First-principles data

Calculations on Ge3 Mg2 O8 (C2/m, No. 12) with hybrid DFT (HSE06) yield a computed least direct gap of 5.60 eV and a computed band gap with spin-orbit coupling of 5.32 eV.

Calculations on the (211) surface plane of bcc cobalt with DFT (r2SCAN) yield a work function of 4.4 eV. When Co (P63/mmc) is measured, the work function is 5 eV (UPS).

With DFT (r2SCAN), we obtain for Na4TaN3 (Ibca) a computed band gap of 2.1 eV.

With r²SCAN+U, we obtain for C4 Co4 Na12 O28 P3 Ta1 (P1, No. 1) a volume of 12 Å³/atom.

Calculations on tellurium-I with the study of doping limits (r²SCAN+rVV10, against HSE06's band edges) yield a n-type doping limit below the conduction-band bottom of -0.128 eV and a p-type doping limit above the valence-band top of -0.62 eV.

With DFT (r2SCAN), we obtain for Ga1 Ge1 Sr1 (P63/mmc, No. 194) a bulk modulus of 51 GPa.

Calculations on the (100) surface plane of monoclinic thulium carbodiimide with r²SCAN+rVV10 (remark: 4f levels left out) yield an ionization potential of 5.8 eV.

With r²SCAN+rVV10, we obtain for Gd1 In1 Ir1 (P-62m, No. 189) a bulk modulus of 121 GPa.

With the study of a defect (r²SCAN+rVV10, against HSE06's band edges), we obtain for the point defect N_i in Ag2 Cd1 S1 Sn1 Te3 (Cm, No. 8) a defect's formation energy in mid-gap, under the growth that favours it of 3.59 eV and an interstitial's formation energy in mid-gap, from its element of 2.56 eV.

Calculations on Al2 Ge1 N4 Zn1 (I-42m, No. 121) with hybrid DFT (HSE06) yield a computed band gap of 4.2 eV.

With DFT-PBEsol, we obtain for the neutral point defect Vac_Ga in C3 Ga2 V5 (R-3m, No. 166) (Ga-rich growth conditions) a formation energy of 2.4 eV.

With r²SCAN+rVV10, we obtain for the (110) surface plane of Hf1 Mo1 O4 (Cmmm, No. 65) a surface energy of 1.6 J/m2.

With DFT (r2SCAN), we obtain for Mg3Pd3Zn2 (Immm) a bulk modulus of 102 GPa.

With DFT (r2SCAN), we obtain for Pb1 Sc1 Ti2 (Cmcm, No. 63) a computed band gap of 0.0 eV.

Calculations on Hf2 Ni3 Si1 (R-3m, No. 166) with DFT (r2SCAN) yield a shear modulus of 98 GPa and a Young's modulus of 250 GPa.

With hybrid DFT (HSE06), we obtain for La36 Mo1 O72 W5 (P-1, No. 2) a computed band gap of 3.8 eV.